| Crystal | Space group | Case | Method | Remark | Result | measured |
|---|---|---|---|---|---|---|
| rhombohedral Bi1 In4 P2 Sb1 | R3m | - | DFT (r2SCAN) | - | energy of formation -0.18 eV/atom | - |
| tetragonal LaAlO3 (lanthanum aluminate) | I4/mcm | - | DFT (PBE) | - | density 6.381 g/cm³; mean distance to the nearest neighbour 2.042 Å; lattice constant a 5.387 Å; lattice constant c 7.672 Å; mean distance from the La site to its 4 nearest neighbours 2.533 Å | LaAlO3 (perovskite, R-3c): density 6.532 g/cm³ (from unit-cell volume) |
| rock-salt lanthanum phosphide | Fm-3m | - | WC | doubtful | density of states within about 0.2 eV of the Fermi level 0.118 states/eV per atom | - |
| tetragonal sodium chromium nitride (NaCrN2) | I-42d | biaxially strained by +1.6% in the (001) plane | DFT (PBEsol) | - | computed band gap 0.00 eV | - |
| trigonal Co6Pd intermetallic | P-3m1 | - | PET-OMat-S (machine-learned potential) | without LO-TO splitting | top optical phonon 290 cm-1 | - |
| SrBi2TiO6 | R32 | - | AM05 | - | mean electron mass 0.89 m_e | - |
| monoclinic MgZrO3 (magnesium zirconate) | Cm | - | vdW-DF2 | - | volume 13.0 Å³/atom | - |
| tetragonal lanthanum lutetium aluminum oxide (LaLuAl2O6) | I-42m | biaxially strained by +2.4% in the (100) plane | DFT (r2SCAN) | - | computed smallest direct gap 4.155 eV | - |
| monoclinic Ge3 Si3 Sn2 | Cm | - | PET-MAD-S 1.6 (machine-learned potential) | - | volume 24.6 Å³/atom | - |
| PbSe (lead selenide) | - | nanosheet, +4.8% equibiaxial in-plane strain | optB88-vdW | - | lowest optical phonon at the zone centre (negative if imaginary) -57.85 cm⁻¹ | - |
| trigonal indium gallium antimonide (InGaSb2) | P3m1 | - | DFT (PBE) | doubtful | shear modulus (Hill average) 22.51 GPa; Young's modulus (Hill average) 56.76 GPa; elastic constant C11 71.57 GPa; elastic constant C12 26.03 GPa; elastic constant C13 18.57 GPa; elastic constant C33 86.85 GPa | - |
| tetragonal strontium lead titanium oxide (SrPbTi2O6) | P4mm | - | HSE03 | - | computed smallest direct gap 3.512 eV | - |
| orthorhombic Cd1 Hg1 Se1 Te1 | Pmm2 | - | r2SCAN+D3(BJ) | - | volume 31.7 Å³/atom | - |
| rhombohedral Br3 Cs2 I3 Zr1 | R3m | biaxially strained by +3% in the (0001) plane | DFT (PBEsol) | - | volume 41.0 Å³/atom | - |
| orthorhombic Ge1 O6 Si2 | C222 | - | PET-OMAD-S (machine-learned potential) | - | volume 14.7 Å³/atom | - |
| Cu | Fm-3m | - | DFT (PBEsol) | - | density of states within about 0.2 eV of the Fermi level 0.296 states/eV per atom; mean Fermi velocity 10.98 10⁵ m/s; shear modulus (Hill average) 58.90 GPa; Young's modulus (Hill average) 158.0 GPa; elastic constant C11 205.9 GPa; elastic constant C12 145.9 GPa | shear modulus 46 GPa (99.90% pure), Young's modulus 117 GPa (fcc), C11 168 GPa (single crystal, 300 K), C12 122 GPa |
| I2 Nb1 Se1 | - | nanosheet | DFT (PBEsol) | - | ionization energy 5.21 eV | - |
| WMoS4 | P-6m2 | +2.4% biaxial strain in the (0001) plane | GFN1-xTB (tight binding) | doubtful: it relaxed to a cell whose proportions differ from the given one's by over 8% | hole mass (harmonic mean over directions) 0.652 m_e; energy relative to the unstrained cell 12.69 meV/atom; mean in-plane stress, positive in tension 4.738 GPa | - |
| AlSb | F-43m | - | DFT (PBEsol) | - | shear modulus (Hill average) 28.74 GPa; Young's modulus (Hill average) 73.18 GPa; elastic constant C11 80.38 GPa; elastic constant C12 40.55 GPa; elastic constant C44 36.74 GPa | shear modulus 31.9 GPa, Young's modulus 79.4 GPa (zincblende, isotropic polycrystal average), C11 87.7 GPa (single crystal, 300 K), C12 44.2 GPa (300 K), C44 40.8 GPa (cubic) |
| C1 Nb2 O2 | - | nanosheet | WC | - | density of states within about 0.2 eV of the Fermi level 0.199 states/eV per atom | - |
| trigonal gallium aluminum arsenide (Ga5Al3As8) | P3m1 | P3m1-type order, 12% pairs of dissimilar atoms | HSE06@PBE | - | computed band gap 1.25 eV | - |
| rhombohedral ZnGeN2 (zinc germanium nitride) | R3m | P = 7.5 GPa | DFT (r2SCAN) | - | volume 11.1 Å³/atom | ZnGeN2 (Pna21) at ambient pressure: volume 11.40 Å³/atom (diffraction) |
| vacancy-ordered double perovskite rubidium hexachlorotitanate | - | - | DFT (r2SCAN) | - | volume 27.8 Å³/atom | volume 27.13 Å³/atom (diffraction) |
| GaAlB2N4 | P-6m2 | at 1 GPa | PBE0@PBE | - | computed smallest direct gap 4.660 eV | - |